{"compound": "WAsBr", "space_group": "Pm", "method": "PBE+D3(BJ)", "volume [Å³ per atom]": 20.3}
{"compound": "Fe2PtNi9", "space_group": "P-3m1", "system": "(0001) surface, 6.2 Å film", "method": "GGA-PBE", "remark": "doubtful", "spin polarisation near the Fermi level [%]": -66.60}
{"compound": "In2Ga2AlSb5(11-20) surface", "space_group": "R3m", "system": "6.8 Å thick film", "method": "HSE", "calculated smallest direct gap [eV]": 0.955}
{"compound": "CrSBr", "space_group": "Pmmn", "system": "freestanding sheet, 2-layer-thick film", "method": "LDA", "ionization potential [eV]": 5.64}
{"compound": "InGaAlAs3(010) surface", "space_group": "Imm2", "system": "8.2 Å thick film", "method": "HSE06@PBE", "calculated band gap [eV]": 1.63}
{"compound": "BaPbSSe", "space_group": "R3m", "system": "neutral lead self-interstitial, relative to the pure elements, supercell of 28 atoms", "method": "LAK", "remark": "doubtful: it includes the strain energy of another functional's geometry", "formation energy [eV]": 2.97}
{"compound": "Hf4Ni7Ge6", "space_group": "Im-3m", "system": "Pd substituting for Ni (6-fold site), 14.3% Pd", "method": "LDA (VWN)", "density of states within about 0.4 eV of the Fermi level [states/eV per atom]": 0.719}
{"compound": "YRu2Si2", "space_group": "I4/mmm", "system": "germanium replacing silicon, 1 of 10 replaced", "method": "r²SCAN", "lattice constant a [Å]": 4.175, "lattice constant c [Å]": 9.564, "mean distance from the doped site to its 5 nearest neighbours [Å]": 2.454, "change in volume per atom [%]": 0.641}
{"compound": "FePO3", "space_group": "R3m", "method": "LDA", "largest spin moment on one atom [μB]": 3.911}
{"compound": "Y2GeI2", "space_group": "R-3m", "system": "freestanding sheet, 1L", "method": "r²SCAN+D3(BJ)+SOC", "remark": "doubtful: it includes the strain energy of another functional's geometry", "formation energy [eV per atom]": -1.56}
{"compound": "Li2InAlS4", "space_group": "I-4", "system": "neutral indium-on-aluminum antisite defect, supercell of 32 atoms", "method": "GGA-PBEsol", "mean outward shift of the defect site's first shell of neighbours [Å]": 0.189, "largest shift of a host atom [Å]": 0.190}
{"compound": "CoPt2NiSi2(11-20) surface", "space_group": "R3m", "system": "5.8 Å thick film", "method": "MACE-MPA-0 (machine-learned potential)", "surface energy [J/m²]": 1.65}
{"compound": "beta-Co(110) surface", "system": "6.1 Å thick film", "method": "GGA-PBE", "net magnetic moment [μB per atom]": 1.72}
{"compound": "ZrTi2TaVN5", "space_group": "Imm2", "method": "AM05", "density of states within about 0.4 eV of the Fermi level [states/eV per atom]": 0.513, "largest spin moment on one atom [μB]": 0.000}
{"compound": "In3GaSe2S2", "space_group": "P3m1", "system": "neutral selenium vacancy (site 2 of 2), 32-atom supercell at +1.5% (0001) epitaxial strain", "method": "vdW-DF-cx", "calculated widest gap near the Fermi level [eV]": 0.397, "calculated gap between filled and empty levels [eV]": 0.397}
{"compound": "MoAlSi", "space_group": "P3212", "system": "tin replacing aluminum, 1 of 9 replaced", "method": "LDA", "density of states within about 0.4 eV of the Fermi level [states/eV per atom]": 0.455}
{"compound": "wurtzite InAs", "space_group": "P63mc", "system": "(10-10) surface, 3.7 Å film", "method": "PBE+D3(BJ)", "calculated band gap [eV]": 1.38, "measured": "InAs (wurtzite, P63mc): band gap 0.48 eV (nanostructure, 10 K, polarized photocurrent spectroscopy)"}
{"compound": "kesterite-type Cu2ZnSnSe4", "system": "vanadium replacing tin, 1 of 4 replaced", "method": "GGA-PBEsol", "net spin moment of the cell [μB]": 0.955, "largest spin moment on one atom [μB]": 1.262}
{"compound": "beta-Ge3N4(0001) surface", "space_group": "P63/m", "system": "7.8 Å thick film", "method": "PBE+D3(BJ)", "electron affinity [eV]": 5.35}
{"compound": "La2LuYO6", "space_group": "Pm", "method": "LDA", "mean electron effective mass [electron masses]": 1.26}
{"compound": "In4Ga2AsP2Sb3", "space_group": "P1", "method": "WC", "remark": "doubtful: it includes the strain energy of another functional's geometry", "energy of mixing from In4Ga2P3Sb3 and In4Ga2As3Sb3 in the C2 structure [meV/atom]": -0.645}
{"compound": "WRuN(100) surface", "space_group": "P4/nmm", "system": "4.2 Å thick film", "method": "vdW-DF-C09", "calculated band gap [eV]": 0.00}
{"compound": "InAlN2", "space_group": "I-42d", "system": "germanium replacing indium, +1.2% biaxial strain in the (001) plane (indexed on the ordered cell), 1 in 8", "method": "LDA", "calculated widest gap near the Fermi level [eV]": 1.394, "calculated gap between filled and empty levels [eV]": 0.000, "measured": "Al0.5In0.5N (alloy, wurtzite, P63mc): optical gap 2.56 eV (film, sputtered on sapphire, degenerate n-type 10^20-10^21 cm-3, Burstein-Moss shifted)"}
{"compound": "Li2TaNbO6", "space_group": "R3", "system": "neutral lithium vacancy (site 1 of 2), supercell of 40 atoms", "method": "GGA-PBE", "net spin moment of the cell [μB]": 1, "largest spin moment on one atom [μB]": 0.102}